GGA-PBEsol predicts that orthorhombic O₇TaY₃ (space group C222₁) (+2% uniaxial strain along [010], other dimensions held) has an average nearest-neighbor distance of 2.097 Å, a d_min(Ta–first shell) of 1.933 Å and a longest Ta–X distance (X = first-shell neighbor) of 2.036 Å. MACE-MPA-0 (machine-learned potential) predicts that orthorhombic BiMg₂O₁₂Sb₃ (space group Cmm2) has a mean atomic volume of 12.0 Å3/atom. GGA-PBEsol gives orthorhombic ordered Li₂Sn₀.₅Si₀.₅P₂ (space group Amm2) (at 3 GPa) an electronic density of states near the Fermi level (within about 0.2 eV) of 0.196 states/eV per atom. LDA gives Mg5CuO6 (space group Cm) (remark: doubtful: it includes the strain energy of another functional's geometry) a heat of formation of -2.63 eV atom⁻¹. GGA-PBEsol predicts that MgGa2GeN4 (space group Pmm2) (+2% biaxial strain in the (001) plane, other dimensions held) has a strain energy of 9.964 meV per atom and an avg. in-plane stress (+ = tension) of 6.776 GPa. HSE06@PBE gives monoclinic As₂Cl₈S₂Zn₃ (space group C2/m) (at 1 GPa) a theoretical energy gap of 3.53 eV. GGA-PBE predicts that orthorhombic Co₃Ir (space group Cmc2₁) (+1.6% biaxial strain in the (001) plane, other dimensions held) has an average nearest-neighbor distance of 2.559 Å, a d_min(Co–first shell) of 2.557 Å and a longest Co–X distance (X = first-shell neighbor) of 2.648 Å. GGA-PBE gives trigonal GeSSe (space group P3m1) (remark: doubtful: so small a gap may close between the k-points) a theoretical energy gap of 0.02 eV. LDA gives tetragonal ordered Zr₀.₅Ti₀.₅O₂ (space group P-4m2) a mean atomic volume of 10.1 Å3/atom. r²SCAN predicts that rhombohedral BaO₃Ti (+1% uniaxial strain along [0001]) has a theoretical energy gap of 3.15 eV. Measurements on BaO3Ti (P4mm) find a band gap of 3.2 eV (undoped). PET-OMat-S (machine-learned potential) gives HfO2 (space group P42/nmc) a min. optical phonon freq. at Γ (imag. as negative) of 54.53 cm⁻¹. PBE+D3 predicts that an atomically thin sheet of CuTe (+1.5% biaxial strain in its plane) has an electronic density of states near the Fermi level (within about 0.2 eV) of 0.343 states/eV per atom. LDA predicts that rhombohedral CNbSiTa (space group R3m) has an electronic density of states near the Fermi level (within about 0.2 eV) of 0.666 states/eV per atom and an average v_F of 4.912 10⁵ m/s. revPBE gives rhombohedral Cu₂IrNi₂ (space group R-3m) a mean atomic volume of 12.5 Å3/atom. PBE+D3(BJ) gives trigonal PtS₄Sn (space group P3m1) a shear modulus (VRH average) of 26.86 GPa, a VRH Young's modulus of 66.95 GPa, an elastic tensor component C11 of 157.6 GPa, an elastic tensor component C12 of 46.24 GPa and an elastic tensor component C13 of 18.16 GPa. GGA-PBEsol predicts that rhombohedral CuGaO₂ (space group R3m) (+3% biaxial strain in the (0001) plane, other dimensions held) has an electronic density of states near the Fermi level (within about 0.2 eV) of 0.369 states/eV per atom, an average v_F of 1.878 10⁵ m/s, a strain energy of 20.24 meV per atom and an avg. in-plane stress (+ = tension) of 9.029 GPa. GGA-PBEsol gives Ni5Co3Al8 (space group Pmmm) a heat of formation of -0.65 eV atom⁻¹. optB88-vdW predicts that rhombohedral B₄GaN₅ (space group R3m) has a heat of formation of -0.94 eV atom⁻¹. HSE06@PBE predicts that a sheet of WSe2 has an EA of 3.25 eV. HSE predicts that cubic C₃Si₅ (space group P-43m) (at 2 GPa) has a theoretical energy gap of 0.00 eV. CHGNet 0.3.0 (machine-learned potential) gives trigonal CN₃Ti₃W (space group P3m1) (+0.5% uniaxial strain along [11-20]) a mean atomic volume of 10.1 Å3/atom. SevenNet-l3i5 (machine-learned potential) gives alpha-OTi (+1% biaxial strain in the (001) plane) a mean atomic volume of 11.0 Å3/atom. In experiments on unstrained OTi (C2/m), the volume is 10.80 Å³/atom (diffraction). r²SCAN predicts that trigonal Al₃In₃P₂Sb₄ (space group P3m1) has a mean atomic volume of 29.1 Å3/atom. MACE-MPA-0 (machine-learned potential) predicts that trigonal AlLiS₂ (space group P3m1) has a K_0 of 43 GPa.